Simulation summary

1. CaMnO2 (C2/m), -1.6% biaxial strain in the (001) plane: GGA-PBE magnetic moment 0.0 μB/atom
2. K2NiF4-type dipotassium manganese tetrafluoride, +1.5% uniaxial strain along [110]: rev-vdW-DF2+U magnetic moment 0.0 μB/atom
3. rhombohedral VHfO4 (R-3m): WC magnetic moment 0.2 μB/atom
4. VSSe, sheet, +1% biaxial strain in its plane: r2SCAN meta-GGA magnetic moment 0.3 μB/atom
5. orthorhombic TiMnO4 (Cmmm), +0.8% biaxial strain in the (100) plane: DFT-LDA magnetic moment 0.0 μB/atom
6. O3-RuNaO2: GGA-PBE magnetic moment 0.2 μB/atom
7. tetragonal Nb2FeNaO6 (P4/mmm), at 2.5 GPa: GGA-PBEsol magnetic moment 0.3 μB/atom
8. LaNdBr4, two-dimensional (2D) nanosheet, +1.5% biaxial strain in its plane: GGA-PBEsol magnetic moment 0.7 μB/atom
9. tetragonal VBiPb2O6 (P4/mmm): DFT-LDA (remark: not the ground state) magnetic moment 0.1 μB/atom
10. orthorhombic Zn2AuMn3 (Cmmm), -0.8% uniaxial strain along [001]: GGA-PBEsol magnetic moment 1.6 μB/atom
11. tetragonal CuCoTi2 (P4mm): AM05 magnetic moment 0.1 μB/atom
12. orthorhombic Li3FeN2 (lithium nitridoferrate(III)) (Ibam), +1.8% shear strain between [001] and [100]: GGA-PBE magnetic moment 0.2 μB/atom
13. WVS2Se2 (P3m1): r2SCAN+rVV10 magnetic moment 0.2 μB/atom
14. monoclinic MnCdSe2 (Pm), +2% biaxial strain in the (100) plane: r2SCAN meta-GGA magnetic moment 0.0 μB/atom
15. rhombohedral PtNi (R-3m): GGA-PBEsol magnetic moment 0.5 μB/atom; vs experiment: PtNi (disordered, Fm-3m): saturation moment per atom = 0.25 μB (disordered, vibrating sample magnetometer)
16. cubic monostrontium ruthenate: GGA-PBE magnetic moment 0.3 μB/atom; vs experiment: SrRuO3 (Pnma): net moment = 0.324 μB/atom (roughly, extrapolated to 0 K, by SQUID magnetometry, on a single crystal)